MgPb2SSe2 (P-3m1) by GGA-PBEsol -> elastic constant C13 45.41 GPa, elastic constant C33 92.03 GPa, elastic constant C44 41.77 GPa, Poisson's ratio (Hill average) 0.283, longitudinal speed of sound in a polycrystal 3.774 km/s, transverse speed of sound in a polycrystal 2.075 km/s
ZrPdGe (P-6m2) by GGA-PBEsol -> elastic constant C13 107.0 GPa, elastic constant C33 193.8 GPa, elastic constant C44 70.41 GPa, Drude plasma energy (mean over directions) 4.260 eV, Drude plasma energy (in the basal plane) 3.230 eV, Drude plasma energy (along c) 5.795 eV
KLi4NBr2 (R-3m) by GGA-PBEsol -> elastic constant C13 16.54 GPa, elastic constant C33 64.99 GPa, elastic constant C44 22.88 GPa, Poisson's ratio (Hill average) 0.265, longitudinal speed of sound in a polycrystal 4.375 km/s, transverse speed of sound in a polycrystal 2.475 km/s
Zr2TiRh (P4/mmm) by GGA-PBEsol -> elastic constant C13 109.2 GPa, elastic constant C33 174.5 GPa, elastic constant C44 55.02 GPa, Drude plasma energy (mean over directions) 4.160 eV, Drude plasma energy (in the basal plane) 4.390 eV, Drude plasma energy (along c) 3.656 eV
NaCuC2 (P4/mmm) by HISS+SOC -> elastic constant C13 2.01 GPa, elastic constant C33 415.5 GPa, elastic constant C44 3.42 GPa, Poisson's ratio (Hill average) 0.286
La2IrTe (R-3m) by BEEF-vdW -> elastic constant C13 44.83 GPa, elastic constant C33 96.61 GPa, elastic constant C44 31.09 GPa, Poisson's ratio (Hill average) 0.303, longitudinal speed of sound in a polycrystal 3.478 km/s, transverse speed of sound in a polycrystal 1.847 km/s
Ca2LaNi (P4mm) by GGA-PBEsol -> elastic constant C13 18.92 GPa, elastic constant C33 39.20 GPa, elastic constant C44 11.12 GPa, Drude plasma energy (mean over directions) 2.870 eV, Drude plasma energy (in the basal plane) 3.054 eV, Drude plasma energy (along c) 2.460 eV
CsRbK2OI2 (I4mm) by LDA -> elastic constant C13 7.91 GPa, elastic constant C33 36.56 GPa, elastic constant C44 1.61 GPa, Poisson's ratio (Hill average) 0.350
NiRu2 (P-3m1) by GGA-PBEsol -> elastic constant C13 138.7 GPa, elastic constant C33 555.4 GPa, elastic constant C44 122.5 GPa, Drude plasma energy (mean over directions) 7.434 eV, Drude plasma energy (in the basal plane) 8.033 eV, Drude plasma energy (along c) 6.059 eV
TiNbAl2 (P4/mmm) by GGA-PBEsol -> elastic constant C13 111.7 GPa, elastic constant C33 186.9 GPa, elastic constant C44 122.7 GPa, Drude plasma energy (mean over directions) 5.116 eV, Drude plasma energy (in the basal plane) 4.869 eV, Drude plasma energy (along c) 5.579 eV
PbZnSSe (P3m1) by GGA-PBEsol -> elastic constant C13 38.97 GPa, elastic constant C33 83.09 GPa, elastic constant C44 23.36 GPa, Poisson's ratio (Hill average) 0.317, longitudinal speed of sound in a polycrystal 3.617 km/s, transverse speed of sound in a polycrystal 1.871 km/s
Hf2AgCu (P4mm) by GGA-PBEsol -> elastic constant C13 114.5 GPa, elastic constant C33 180.8 GPa, elastic constant C44 79.72 GPa, Poisson's ratio (Hill average) 0.309, longitudinal speed of sound in a polycrystal 4.148 km/s, transverse speed of sound in a polycrystal 2.180 km/s
Rb2Li2SeTe (P4mm) by GGA-PBEsol -> elastic constant C13 14.58 GPa, elastic constant C33 32.87 GPa, elastic constant C44 10.05 GPa, Poisson's ratio (Hill average) 0.254, longitudinal speed of sound in a polycrystal 3.193 km/s, transverse speed of sound in a polycrystal 1.834 km/s
Mg2BiSbO6 (R-3) by PBEsol+U+D3(BJ) -> elastic constant C13 94.07 GPa, elastic constant C33 244.6 GPa, elastic constant C44 76.35 GPa, Poisson's ratio (Hill average) 0.278, longitudinal speed of sound in a polycrystal 6.350 km/s, transverse speed of sound in a polycrystal 3.520 km/s
Ti2RhNi (P4/mmm) by GGA-PBEsol -> elastic constant C13 170.6 GPa, elastic constant C33 241.4 GPa, elastic constant C44 56.33 GPa, Poisson's ratio (Hill average) 0.381, longitudinal speed of sound in a polycrystal 5.788 km/s, transverse speed of sound in a polycrystal 2.538 km/s
RhNiAl2 (P4/mmm) by GGA-PBEsol -> elastic constant C13 161.5 GPa, elastic constant C33 246.8 GPa, elastic constant C44 123.0 GPa, Drude plasma energy (mean over directions) 5.314 eV, Drude plasma energy (in the basal plane) 5.394 eV, Drude plasma energy (along c) 5.150 eV
Li4HgN2 (R-3m) by GGA-PBEsol -> elastic constant C13 28.72 GPa, elastic constant C33 235.3 GPa, elastic constant C44 37.32 GPa, Poisson's ratio (Hill average) 0.226, longitudinal speed of sound in a polycrystal 4.786 km/s, transverse speed of sound in a polycrystal 2.848 km/s
VCuGa2 (P4/mmm) by GGA-PBEsol -> elastic constant C13 109.3 GPa, elastic constant C33 236.9 GPa, elastic constant C44 88.38 GPa, Drude plasma energy (mean over directions) 4.146 eV, Drude plasma energy (in the basal plane) 4.044 eV, Drude plasma energy (along c) 4.342 eV
CsBrF2 (P63/mmc) by BLYP (remark: doubtful: it relaxed to a cell whose proportions differ from the given one's by over 8%) -> elastic constant C13 10.24 GPa, elastic constant C33 17.94 GPa, elastic constant C44 0.61 GPa, Poisson's ratio (Hill average) 0.434, longitudinal speed of sound in a polycrystal 2.181 km/s, transverse speed of sound in a polycrystal 0.743 km/s
YCdCu (I4mm) by HSE -> elastic constant C13 55.11 GPa, elastic constant C33 90.17 GPa, elastic constant C44 36.34 GPa, Poisson's ratio (Hill average) 0.295, longitudinal speed of sound in a polycrystal 3.921 km/s, transverse speed of sound in a polycrystal 2.115 km/s
LuBiO2I2 (P4mm) by optB88-vdW -> elastic constant C13 14.35 GPa, elastic constant C33 30.92 GPa, elastic constant C44 11.74 GPa, Poisson's ratio (Hill average) 0.246
Ca2CN2O (R-3m) by GGA-PBEsol -> elastic constant C13 61.28 GPa, elastic constant C33 222.1 GPa, elastic constant C44 8.74 GPa, Poisson's ratio (Hill average) 0.376
Mn2Sn (I4/mmm) by HSE (remark: doubtful: it relaxed to a cell whose proportions differ from the given one's by over 8%) -> elastic constant C13 60.90 GPa, elastic constant C33 82.09 GPa, elastic constant C44 60.28 GPa, largest spin moment on one atom 4.032 μB, Poisson's ratio (Hill average) 0.302
SrIn2Se4 (I422) by GGA-PBEsol -> elastic constant C13 16.44 GPa, elastic constant C33 87.34 GPa, elastic constant C44 16.58 GPa, Poisson's ratio (Hill average) 0.260, longitudinal speed of sound in a polycrystal 3.210 km/s, transverse speed of sound in a polycrystal 1.828 km/s
Ba2Au (P-3m1) by HSE -> elastic constant C13 5.44 GPa, elastic constant C33 16.59 GPa, elastic constant C44 3.68 GPa, Poisson's ratio (Hill average) 0.290, longitudinal speed of sound in a polycrystal 1.931 km/s, transverse speed of sound in a polycrystal 1.050 km/s
Ba2NI (R-3m) by SG4 -> elastic constant C13 26.02 GPa, elastic constant C33 76.92 GPa, elastic constant C44 20.86 GPa, Poisson's ratio (Hill average) 0.305, longitudinal speed of sound in a polycrystal 3.324 km/s, transverse speed of sound in a polycrystal 1.760 km/s
IrCuZnSn (I-4m2) by GGA-PBEsol -> elastic constant C13 137.4 GPa, elastic constant C33 263.2 GPa, elastic constant C44 70.02 GPa, Poisson's ratio (Hill average) 0.343, longitudinal speed of sound in a polycrystal 4.506 km/s, transverse speed of sound in a polycrystal 2.206 km/s
LaGaCO (R-3m) by GGA-PBEsol -> elastic constant C13 95.26 GPa, elastic constant C33 206.8 GPa, elastic constant C44 78.58 GPa, Poisson's ratio (Hill average) 0.274, longitudinal speed of sound in a polycrystal 5.956 km/s, transverse speed of sound in a polycrystal 3.325 km/s
Ag2AuIn (P4/mmm) by r²SCAN -> elastic constant C13 83.43 GPa, elastic constant C33 118.7 GPa, elastic constant C44 28.31 GPa, Poisson's ratio (Hill average) 0.402
K2Be2PAs (P-6m2) by GGA-PBEsol -> elastic constant C13 9.05 GPa, elastic constant C33 71.46 GPa, elastic constant C44 20.95 GPa, Poisson's ratio (Hill average) 0.196, longitudinal speed of sound in a polycrystal 5.878 km/s, transverse speed of sound in a polycrystal 3.613 km/s
Sc2TiGa (P4/mmm) by HSE -> elastic constant C13 74.86 GPa, elastic constant C33 105.0 GPa, elastic constant C44 96.60 GPa, Poisson's ratio (Hill average) 0.248, longitudinal speed of sound in a polycrystal 5.911 km/s, transverse speed of sound in a polycrystal 3.423 km/s
MAX-phase Mn2GaC by GGA-PBEsol -> elastic constant C13 128.3 GPa, elastic constant C33 317.9 GPa, elastic constant C44 121.6 GPa, largest spin moment on one atom 1.618 μB, Poisson's ratio (Hill average) 0.266, longitudinal speed of sound in a polycrystal 6.524 km/s [experiment: Mn2GaC (P63/mmc): ordered moment 1.51 μB (film, 150 nm, for Mn, 300 K, neutron diffraction)]